{"compound": "Al1 As3 Ga2", "space_group": "P2₁", "system": "neutral Al antisite on the As site (next to 1 Al and 3 Ga), 24-atom simulation cell", "method": "LDA", "max. atomic spin moment m_s [Bohr magnetons]": 0.000}
{"compound": "Mn1 O1 Te1 Zn1", "space_group": "P3m1", "system": "(112̄0) slab, 7.8 Å slab", "method": "LDA+U", "max. atomic spin moment m_s [Bohr magnetons]": 4.489}
{"compound": "ZnCr2O2Se2", "space_group": "Cm", "method": "WC", "max. atomic spin moment m_s [Bohr magnetons]": 3.054}
{"compound": "Eu1 Pd2", "space_group": "Fd3̄m", "method": "PBE", "max. atomic spin moment m_s [Bohr magnetons]": 6.727, "expt.": "ordered moment = 7 μB (single crystal, for Eu, magnetization)"}
{"compound": "thortveitite-type indium germanate", "space_group": "C2/m", "system": "N-on-O substitution (site 3 of 3), 1 in every 21 substituted", "method": "r²SCAN", "remark": "doubtful", "max. atomic spin moment m_s [Bohr magnetons]": 0.616}
{"compound": "S10 Sn4 Zr1", "space_group": "P3̄m1", "system": "neutral native Sn interstitial, 45-atom simulation cell", "method": "PBE+D3(BJ)", "max. atomic spin moment m_s [Bohr magnetons]": 0.001}
{"compound": "L10 NiFe", "system": "(110) slab, 5.3 Å slab", "method": "PBE", "max. atomic spin moment m_s [Bohr magnetons]": 2.971}
{"compound": "CrSBr", "space_group": "Pmmn", "system": "sheet, 1 layer", "method": "r2SCAN+rVV10", "max. atomic spin moment m_s [Bohr magnetons]": 2.776}
{"compound": "Heusler Co₂MnSi", "space_group": "Fm3̄m", "method": "LDA", "max. atomic spin moment m_s [Bohr magnetons]": 2.841, "expt.": "ordered moment = 3.57 μB (Heusler, for Mn)"}
{"compound": "F4 Mg1 Zn1", "space_group": "Cmmm", "system": "neutral vacancy on the Mg sublattice, -2% biaxial strain in the (001) plane ({001} in the parent tetragonal cell), 24-atom supercell", "method": "PBE", "max. atomic spin moment m_s [Bohr magnetons]": 0.199}
{"compound": "Y4Sc8In4CN15", "space_group": "Fmm2", "method": "HSE06", "remark": "doubtful", "max. atomic spin moment m_s [Bohr magnetons]": 0.175}
{"compound": "Se1 Te1 V1", "space_group": "P3̄m1", "method": "PBE+D3(BJ)", "max. atomic spin moment m_s [Bohr magnetons]": 0.827}